DFT results

At the EAM (force field) level, Co2NiPt (Cmmm, no. 65) (-1.5% uniaxial strain along [001]) shows an average volume per atom of 11.7 Å³ per atom.

At the PET-OMat-S (machine-learned potential) level, Ni3O4Zn (R-3m, no. 166) (-2% biaxial strain in the (0001) plane) shows an average volume per atom of 9.4 Å³ per atom.

According to MACE-MPA-0 (machine-learned potential), As2CrFe (P-3m1, no. 164) (remark: doubtful: it relaxed to a cell whose proportions differ from the given one's by over 8%) has a G_VRH of 46.38 GPa, an aggregate Young's modulus Y (VRH) of 118.5 GPa, a c11 of 113.8 GPa, a c12 of 58.14 GPa, a c13 of 87.94 GPa and a c33 of 133.8 GPa.

According to PBE0@PBE, Sr2InNbN4 (C2/m) has a calculated energy band gap of 2.12 eV.

At the rev-vdW-DF2 level, ReS4W (P-6m2, no. 187) shows a magnetization M of 0.08 μB per atom.

At the SCAN level, MoSSe (P-6m2, no. 187) (remark: doubtful: it includes the strain energy of another functional's geometry) shows a ΔE relative to the P3m1 configuration of 2.027 meV atom⁻¹.

According to PET-OMAD-S (machine-learned potential), Ge3Hf3N8 (R-3m, no. 166) has a G_VRH of 123.3 GPa, an aggregate Young's modulus Y (VRH) of 310.7 GPa, a c11 of 394.8 GPa, a c12 of 125.8 GPa, a c13 of 115.8 GPa and a c33 of 439.6 GPa.

According to optB88-vdW, WNbC (R3m) (on the lattice of WMoC) has a DOS within ~0.2 eV of E_F of 0.594 states/eV per atom and a mean Fermi speed of 5.305 10⁵ m/s.

According to DFT-PBE, delta2-MoN has a DOS within ~0.2 eV of E_F of 0.814 states/eV per atom and a mean Fermi speed of 3.582 10⁵ m/s.

At the DFT (LDA) level, Ir2O8RuW (Cmmm, no. 65) shows a DOS within ~0.4 eV of E_F of 0.414 states/eV per atom.

According to SevenNet-0+D3(BJ) (machine-learned potential), Bi3SbSe6 (R3m, no. 160) has an incompressibility of 47 GPa.

At the DFT-PBE level, O6PbSn2Sr (Amm2, no. 38) (+3% uniaxial strain along [010]) shows an energy relative to the unstrained structure of 6.184 meV atom⁻¹ and a uniaxial stress (tension positive) of 4.715 GPa.

According to SevenNet-0+D3(BJ) (machine-learned potential), wurtzite GaP (P63mc) (+0.5% uniaxial strain along [11-20]) (remark: without LO-TO splitting) has a highest-frequency Γ mode without LO–TO splitting of 328 1/cm. Experimentally, unstrained GaP (zincblende, F-43m) has a highest zone-centre phonon of 365 cm⁻¹ (quoted experimental phonon frequency).

At the r2SCAN+D3(BJ)-ATM level, α-SnO (P4/nmm) (+1.5% biaxial strain in the (001) plane) shows an energy relative to the unstrained structure of 4.451 meV atom⁻¹ and an avg. in-plane stress (+ = tension) of 2.716 GPa.

According to PET-OMAD-S (machine-learned potential), t-HfO2 (-1% biaxial strain in the (001) plane) has a lowest optical phonon frequency at Γ (imaginary shown as negative) of 105.6 1/cm.

According to DFT-PBE, Sc2GaAlO6 (R3) has a lowest optical phonon frequency at Γ (imaginary shown as negative) of 167.5 1/cm.

At the BLYP level, ordered NbAs0.25P0.75 (C2, no. 5) (+2.4% biaxial strain in the (001) plane, other dimensions held) shows a DOS within ~0.2 eV of E_F of 0.232 states/eV per atom, an energy relative to the unstrained structure of 22.15 meV atom⁻¹ and an avg. in-plane stress (+ = tension) of 7.930 GPa.

At the rigid-ion Morse (force field) level, cuprite (Cu2O) (-0.75% uniaxial strain along [001]) (remark: without LO-TO splitting) shows a highest-frequency Γ mode without LO–TO splitting of 708 1/cm. In experiments on unstrained Cu2O (cuprite, Pn-3m), the highest zone-centre phonon is 605 cm⁻¹ (single crystal, infrared reflectance with Kramers-Kronig transformation).

According to DFT-PBE, ordered Al0.5Ga0.5N (P3m1, no. 156) (-0.5% uniaxial strain along [1-100]) has a hole eff. mass (directional harmonic avg.) of 0.640 m0, an energy relative to the unstrained structure of 0.246 meV atom⁻¹ and a uniaxial stress (tension positive) of -1.484 GPa.

According to DFT-PBE, Co4GeSi3 (R3) (at 7.5 GPa) has a (V − V_0)/V_0 of -3.295 %.

According to MACE-MPA-0 (machine-learned potential), Cr2O6RbY (P4/mmm, no. 123) (-2.4% uniaxial strain along [100]) has an average volume per atom of 11.6 Å³ per atom.

According to MS2, SiTi (I-4m2) (remark: doubtful: it includes the strain energy of another functional's geometry) has a heat of formation of -0.19 eV per atom. In the lab, SiTi (Pnma) shows a formation enthalpy of -39.2 kcal/mol (298 K).

According to DFT-PBEsol, B6P5N (Cm) (+3% shear strain between [100] and [010]) (remark: doubtful) has a m_e* of 0.35 m0.

At the DFT-PBE level, α-CuInSe2 (+1% biaxial strain in the (001) plane) shows an energy relative to the unstrained structure of 0.779 meV atom⁻¹ and an avg. in-plane stress (+ = tension) of 0.568 GPa.